Crystal & Symmetry & Case & Functional & Calculated E$_{g}$ [eV] & measured \\
\hline
MgO & Fm$\bar{3}$m & - & HSE03 & 5.87 & band gap 7.8 eV (magnesia) \\
TiGeN$_{2}$O & Cc & - & DFT-HSE06 & 3.93 & - \\
SrZrAg$_{2}$Ga$_{2}$ & Imm2 & (100) slab, 4.3 Å thick film & DFT-PBE & 0.00 & - \\
In2Ga3PAs4 & R3m & (11-20) surface, 4.1 Å film & DFT-PBEsol & 1.56 & - \\
BiSb$_{3}$S$_{2}$Te$_{4}$ & - & two-dimensional crystal & DFT-PBEsol & 0.71 & - \\
YSc$_{3}$InN$_{5}$ & I4mm & (110) slab, 4.6 Å thick film & DFT-r2SCAN & 1.22 & - \\
Ru$_{3}$Ni & Pmmm & (110) slab, 8.6 Å thick film & DFT-PBE & 0.00 & - \\
InAlO3 & P63/mmc & - & HSE06@PBE & 4.01 & - \\
AgNiIn & I4mm & (100) surface, 9.4 Å film & DFT (LDA) & 0.00 & - \\
BiSbSTe$_{2}$ & C2/m & two-dimensional crystal, 1 ML & PBE0@PBE & 1.77 & - \\
ordered Sc$_{0.75}$In$_{0.25}$N & R$\bar{3}$m & (11$\bar{2}$0) slab, 8.0 Å thick film & WC & 0.46 & - \\
Hf$_{2}$CoAuSn$_{2}$ & R3m & (11$\bar{2}$0) slab, 4.4 Å thick film & DFT-PBEsol & 0.15 & - \\
C & Ia$\bar{3}$ & (001) slab, H-capped slab of thickness 8.9 Å & HSE06@PBE & 3.24 & bulk C (diamond, Fd-3m): band gap 5.5 eV \\
PbSeO3 & P21/m & sheet, 1 layer & HSE06@PBE & 4.78 & bulk PbSeO3 (P21/m): band gap 3.17 eV \\
pyrite-type CuSe$_{2}$ & - & (110) slab, 4.4 Å thick film & DFT-PBE & 0.32 & bulk CuSe2 (Pa-3): band gap 0 eV (a metal, no gap) \\
ordered CdS$_{0.5}$Se$_{0.5}$ & Pmn2$_{1}$ & (100) slab, 6.3 Å thick film & HSE06@PBE & 2.81 & - \\
ordered Ge$_{0.5}$Si$_{0.5}$O$_{2}$ & I4$_{1}$md & (110) slab, 4.3 Å thick film & DFT (LDA) & 3.05 & - \\
Sb$_{2}$Se$_{3}$ & Pnma & - & PBE0@PBE & 1.82 & band gap 1.2 eV (orthorhombic, 0 K, approximate) \\
Na$_{2}$PS$_{3}$ & C2/m & (110) slab, 16.7 Å thick film & DFT (LDA) & 2.68 & - \\
Ca2CuO3 & Immm & (001) surface, 18.1 Å film & optB88-vdW & 0.00 & bulk Ca2CuO3 (Immm): band gap 1.7 eV (electron spectroscopy) \\
LiC & Immm & (010) slab, 12.1 Å thick film & HSE06@PBE & 3.99 & - \\
beta-Ge3N4 & P63/m & (0001) surface, 6.2 Å film & HSE06@PBE & 2.19 & - \\
Mo$_{6}$C$_{5}$ & C2/m & (110) slab, 8.8 Å thick film & r²SCAN+SOC & 0.00 & - \\
2H-CdI$_{2}$ & P$\bar{3}$m1 & two-dimensional crystal, number of layers: 3 & HSE06@PBE & 3.18 & CdI2 (P-3m1): band gap 3.48 eV (an indirect gap, at 77 K, by optical absorption, on a single crystal) \\
chalcopyrite CuInSe$_{2}$ & I$\bar{4}$2d & - & DFT-HSE06 & 0.77 & band gap 1.04 eV (chalcopyrite, single crystal, 300 K, spectroscopic ellipsometry) \\
BiSbSeSTe & P2/m & - & DFT (LDA) & 0.36 & - \\
Bi$_{2}$Sb$_{2}$SeTe$_{5}$ & Pm & two-dimensional crystal, number of layers: 2 & DFT (LDA) & 0.43 & - \\
β-GaS & P6$_{3}$/mmc & two-dimensional crystal, 1 ML & HSE06@PBE & 3.34 & GaS (hexagonal layered, P63/mmc): optical gap 3.02 eV (few layers, film, 2 layers, UV-visible absorption spectroscopy) \\
HfZrGe2O8 & P422 & - & PBEsol+U & 3.60 & - \\
SnGe4STe4 & R3m & (11-20) surface, 4.2 Å film & WC & 0.76 & - \\
beta-Y$_{2}$Si$_{2}$O$_{7}$ & C2/m & - & DFT (LDA) & 4.71 & - \\
CsKSe & F$\bar{4}$3m & - & HSEsol & 2.69 & - \\